Formula	Space group	Case	Theory	Remark	Result	experiment
C16 Zr2Ni	I4/mcm	-	PET-OMAD, Reuss's bound at 300 K, on a structure that the potential relaxed and DFT didn't	-	bulk modulus 112 GPa	bulk modulus 119 GPa (CuAl2 (C16) type, extrapolated to 0 K)
Al2Ce	Fd-3m	-	B3LYP	-	volume 22.7 Å³ per atom	volume 21.74 Å³/atom (diffraction)
SnGa4Ba4Se12	P-42_1c	-	HSE06+D3	-	lattice constant a 13.489 Å; lattice constant c 6.396 Å	a = 13.607, c = 6.51 Å (tetragonal)
GaLiS2	Pna2_1	-	rVV10	-	lattice constant a 6.586 Å; lattice constant b 7.863 Å; lattice constant c 6.293 Å	a = 6.513, b = 7.863, c = 6.218 Å (diffraction, on the paper's own axes)
Aurivillius-phase Nb2Bi2SrO9	Cmc2_1	-	PET-OMAD, harmonic, on a structure that the potential relaxed and DFT didn't	without LO-TO splitting	highest zone-center phonon frequency 855 cm⁻¹	-
brannerite-type V2MgO6	-	-	DFT-HSE06	it relaxed far from the starting structure	calculated least direct gap 4.47 eV	-
Tl2Cu2SnS4	Ibam	-	PBE0	-	volume 23.4 Å³ per atom	volume 22.58 Å³/atom (175 K, diffraction)
Al2FeO4 spinel	-	-	HSE06+D3	D3 may have made this false	formation energy -2.81 eV per atom	formation enthalpy -470 kcal/mol (298 K)
braunite Mn7SiO12	-	-	vdW-DF2	in its own antiferromagnetic order	net magnetic moment 0.00 μB per atom	-
SrIn2As2	P63/mmc	-	DFT (LDA)	-	volume 26.9 Å³ per atom	-
NaCl-type BaO	-	structure relaxed at the r²SCAN level	HSE06 with spin-orbit coupling	-	calculated band gap 3.28 eV	band gap 4.0 eV (rocksalt)
monoclinic VAg3O4	-	-	AM05	-	lattice constant a 10.075 Å; lattice constant b 5.061 Å; lattice constant c 10.004 Å; cell angle β 115.66 degrees	a = 10.176, b = 4.978, c = 10.214 Å (single crystal, 100 K, single-crystal X-ray diffraction, on the paper's own axes)
alpha-VIr	Cmmm	-	r2SCAN+rVV10	-	spin moment of V 0.00 μB	-
kesterite-type ZnCu2GeSe4	-	-	vdW-DF-cx	-	formation energy -0.32 eV per atom	-
tetragonal BiOI	P4/nmm	-	vdW-DF-cx	without LO-TO splitting	highest zone-center phonon frequency 430 cm⁻¹	-
MgO	-	-	B3LYP	-	bulk modulus 162 GPa	bulk modulus 162 GPa (halite)
orthorhombic Ni3La4O10	Cmce	-	BLYP	-	lattice constant a 5.478 Å; lattice constant b 28.674 Å; lattice constant c 5.616 Å	a = 5.413, b = 27.96, c = 5.462 Å (diffraction, on the paper's own axes)
TiCu2Rb2S4	P4_2/mcm	-	HSEsol	-	calculated least direct gap 3.01 eV	-
OsSe2	Pa-3	-	PBE0	-	lattice constant a 5.941 Å	a = 5.93 Å (C2 (pyrite type))
Ca3Fe2Si3O12	Ia-3d	-	DFT-r2SCAN	-	bulk modulus 155 GPa	bulk modulus 157 GPa (andradite, garnet, single crystal, 298 K, adiabatic, 96 mol% andradite)
spinel Sc2ZnS4	-	structure relaxed at the r²SCAN level	LC-ωPBE	-	calculated band gap 6.27 eV	optical gap 2.1 eV (at 300 K, by optical measurement)
BaFe12O19	P63/mmc	-	r2SCAN+D3	D3 may have made this false; with HSE06's ε∞	highest phonon at Γ with LO-TO splitting 729 cm⁻¹	-
monoclinic ZrO2	P2_1/c	-	HSEsol	-	bulk modulus 199 GPa	bulk modulus 159 GPa (powder, 298 K, synchrotron X-ray diffraction under hydrostatic pressure)
orthorhombic WTe2	-	-	r2SCAN+rVV10, corrected for spin-orbit coupling	-	formation energy -0.10 eV per atom	formation enthalpy -38 kJ/mol (single crystal, 298.15 K, fluorine combustion calorimetry)